First-principles data

compound	space group	system	theory	remark	calculated band gap [eV]	experimental value
Hg₆Sn₂Se₇Te	Pm	-	HSE06 hybrid DFT	-	0.00	-
InGaPAs	P3m1	uniaxially strained by -3% along [0001]	HSE06@PBE	-	0.77	-
Ca₂MgZn₃O₆	R3	-3% isotropic strain within the (0001) plane	r2SCAN meta-GGA	-	2.23	-
Pb₂SnTiO₆	P4/mmm	-	GGA-PBE	-	2.23	-
K₃TaNb₂O₉	Cmmm	+1% axial strain along [010] at fixed cross-section	DFT-LDA	-	1.50	-
MgLu2S4	I-42d	-	HSE06@PBE	-	3.43	-
CaCdSn₂	P4/mmm	-1.2% isotropic strain within the (001) plane	revTPSS	-	0.00	-
Ti₂TaC₂Si	P6₃mc	-	PW91	-	0.00	-
MgScAlO₄	R3m	+1.5% isotropic strain within the (0001) plane	PBE0	-	6.45	-
GaB7N8	Imm2	at 1 GPa	r²SCAN+D4	-	1.43	-
K₂AgLuCl₆	Fm3̄m	-	GGA-PBE	-	3.44	-
Sr₂SnS₄	Ama2	+2% axial strain along [100] at fixed cross-section	GGA-PBEsol	-	2.42	-
Al₃NO₃	R3̄m	uniaxially strained by +1% along [0001]	GGA-PBEsol	-	4.08	-
As₂SiWO₈	Pm	-	WC	-	1.91	-
GeSSe	-	nanosheet, +3% in-plane biaxial strain	HSE06 hybrid DFT	-	1.00	-
YScInN₃	P3m1	+1.6% equibiaxial strain in (101̄0), other strain components zero	r2SCAN meta-GGA	-	1.52	-
TaCrCN	P3m1	on the lattice of TaMoCN	r2SCAN meta-GGA	-	0.00	-
TaMoN	P4/nmm	-	AM05	-	0.00	-
Ba3P2As4I4	P3m1	-	GGA-PBE	-	0.00	-
WSnS₃Se	P3m1	-	HSE06 hybrid DFT	doubtful: the step to a band edge, which was taken from another method's bands, may not hold here	0.34	-
MgZnNBr	R3m	-	PBE+D3(BJ)	-	1.20	-
alpha-germanium(IV) nitride	-	-	optB88-vdW	-	2.05	-
TiRuO3	R3c	-	GGA-PBE	-	0.46	-
Sr₂TiMnO₆	Fm3̄m	-	GGA-PBE	-	0.87	-
TiVW₂N₂	C222₁	-1% isotropic strain within the (001) plane	DFT-LDA	-	0.00	-
Tl₂Te₅	I4/m	-	HSE06@PBE	-	0.60	-
cubic tripotassium antimonide	Fm3̄m	under 3 GPa	HSE06@PBE	-	2.44	K3Sb (cubic, Fm-3m): band gap 1.4 eV (p-type photocathode)
WMoS₄	Pm	+0.5% isotropic strain within the (001) plane	PBE+D3(BJ)	-	0.83	unstrained WMoS4 (alloy, P63/mmc): band gap 1.4 eV (photoluminescence at ambient conditions)
Sr₂BiTaO₆	Pmm2	under 4 GPa	HSE06 hybrid DFT	-	2.66	-
magnesium difluoride	Pa3̄	-	GGA-PBEsol	-	6.85	MgF2 (P42/mnm): band gap 12.4 eV (reflectance)
HfMn₆Sn₆	P6/mmm	-	WC	-	0.00	-
Ti₃Cr₃C₂N₄	P3m1	-	revPBE	-	0.00	-